r²SCAN run on Zr3Pt4Si4 (Immm) finished: colour parameter L* = 74, color coordinate a* = 1, color parameter b* = -1, chroma C* = 1
r²SCAN run on orthorhombic AlCu₃ (Immm) finished: C11 = 162 GPa, C12 = 150 GPa, C13 = 143 GPa, C22 = 166 GPa, C23 = 135 GPa, C33 = 178 GPa
r²SCAN run on monoclinic germania (Cc) finished: average atomic basin volume of germanium from Bader analysis = 7.9 Å³, average atomic basin volume of oxygen from Bader analysis = 18.7 Å³
r²SCAN+rVV10 run on monoclinic C₁₅H₂₀O₂ (Cc) finished: energy above the hull (EAH) = 126 meV per atom, E_coh = 4.73 eV atom⁻¹, density = 1.19 g/cm³
HSE06 run on orthorhombic MnSr₂S₃ (Pnma) finished: calculated smallest valence-to-conduction band separation at the same k-point = 3.04 eV
r²SCAN run on monoclinic KH₂F₃ (C2/c) finished: shortest H–F distance = 1.02 Å, shortest K–F distance = 2.68 Å
r²SCAN run on tetragonal PdBaSi₃ (I4mm) (remark: metallic, and in good metals electrons carry most of the heat) finished: electronic heat conductivity λ_e at 300 K by the Wiedemann–Franz–Lorenz law = 28 W/(m·K), B/G = 1.72, longitudinal sound velocity = 5.14 km s⁻¹, sound velocity v_T (shear mode) = 2.94 km s⁻¹, average sound speed v_avg = 3.26 km s⁻¹, Debye temperature θ_D = 358 K, minimum lattice thermal conductivity κ_min = 0.83 W/(m·K); vs observed: Debye temperature 344 K (polycrystal, calorimetric, low-temperature heat capacity)
r²SCAN run on trigonal LiRbSiH₆ (P312) finished: Rb 4p electron count per atom (filled states) = 6.0, occupied Rb 4p band centre relative to the VBM = -10.39 eV, Si 3p electron count per atom (filled states) = 2.7, occupied Si 3p band centre relative to the VBM = -3.71 eV, H 1s electron count per atom (filled states) = 1.3, occupied H 1s band centre relative to the VBM = -2.41 eV
r²SCAN shifted to the HSE06 gap run on monoclinic V₂ZnCuO₇ (C2) finished: static refractive index n(0) = 2.02, high-frequency relative permittivity = 4.09, real part of the complex refractive index at 589 nm = 2.08, static electronic birefringence = 0.167, optical birefringence at 589 nm = 0.188, Abbe value = 23
r²SCAN+rVV10 shifted to the HSE06 gap run on monoclinic CdICl (P2₁/m) finished: n(589 nm) at 24° from the a axis = 2.08, refractive index n for 589 nm light polarised at 29° to the c axis = 2.11, b-axis refractive index at 589 nm = 2.14
r²SCAN run on monoclinic MgHgSe₂O₈ (C2/m) finished: r²SCAN bandgap excluding SOC = 2.59 eV
r²SCAN run on orthorhombic Sn₂Pd₂TaSc (Pmn2₁) finished: C44 = 68.8 GPa, C55 = 68.8 GPa, C66 = 46.5 GPa